Computed values

compound & case & functional & volume per atom [Å^3/atom] & measured \\
\hline
antiperovskite SnBa$_{3}$O & (110) in-plane biaxial strain of +1.2% & r2SCAN & 33.2 & unstrained SnBa3O (Pm-3m): volume 32.34 Å³/atom (diffraction) \\